DFT results

Task: estimate the rev-vdW-DF2 result for Rb2K2H3(OH) (Fmm2, #42).
Answer: volume 21.9 Å³ per atom

Task: estimate the r2SCAN+rVV10 result for InBr (indium(I) bromide) (Fm-3m, #225).
Answer: volume 35.1 Å³ per atom
As measured, InBr (Cmcm) has a volume of 32.67 Å³/atom (diffraction).

Task: estimate the r2SCAN+rVV10 result for KAu(SO4)2 (C2/c).
Answer: volume 13.4 Å³ per atom
When it is measured, the volume is 13.87 Å³/atom (diffraction).

Task: estimate the GGA-PBE result for NaLiIn2 (F-43m).
Answer: volume 23.3 Å³ per atom

Q: What does vdW-DF3-opt2 give for InSCl (P2_1/m, #11)?
A: The volume is 24.6 Å³ per atom.

Task: estimate the r²SCAN result for ScRh2In (P4/mmm).
Answer: volume 16.4 Å³ per atom

Task: estimate the r²SCAN result for BC2N (Pmm2, #25).
Answer: volume 5.9 Å³ per atom

Task: estimate the GGA-PBEsol result for WRePt (P-6m2, #187).
Answer: volume 15.0 Å³ per atom

Q: What does r²SCAN give for PaNi4InH (F-43m, #216)?
A: The volume is 12.9 Å³ per atom.

Q: What does r²SCAN give for La2YPd2 (P4/mbm, #127)?
A: The volume is 26.5 Å³ per atom.

Task: estimate the r²SCAN result for ScTaN2 (I4_1/amd, #141).
Answer: volume 10.8 Å³ per atom

Task: estimate the r²SCAN result for Cs2NaBP2 (Immm, #71).
Answer: volume 33.2 Å³ per atom

Task: estimate the r²SCAN result for Y2S (R-3m, #166).
Answer: volume 26.0 Å³ per atom

Q: What does GGA-PBEsol give for Li2MgCl4 (Pc, #7)?
A: The volume is 23.7 Å³ per atom.

Q: What does r²SCAN give for HfCu2Si2 (I4/mmm)?
A: The volume is 14.0 Å³ per atom.

Task: estimate the r2SCAN+rVV10 result for HfBeB (P-6m2, #187).
Answer: volume 11.2 Å³ per atom

Q: What does r²SCAN give for KAsH2 (P2_1/m, #11)?
A: The volume is 21.5 Å³ per atom.

Task: estimate the GGA-PBEsol result for Li2RhF (R-3m, #166).
Answer: volume 10.4 Å³ per atom

Q: What does GGA-PBEsol give for Ba4SnS4F4 (I-42m)?
A: The volume is 24.4 Å³ per atom.

Q: What does r²SCAN give for Cs2GaReO6 (P-1, #2)?
A: The volume is 21.5 Å³ per atom.

Q: What does r2SCAN+rVV10 give for SrSnSe2 (Pmn2_1, #31)?
A: The volume is 29.2 Å³ per atom.

Q: What does r²SCAN give for double perovskite strontium aluminum tantalate?
A: The volume is 11.8 Å³ per atom.

Q: What does r2SCAN+D4 give for MoO3·H2O (Cmc2_1, #36)?
A: The volume is 10.5 Å³ per atom.

Task: estimate the r²SCAN result for K9Ca3Rh4Si4 (P4/mmm, #123).
Answer: volume 40.4 Å³ per atom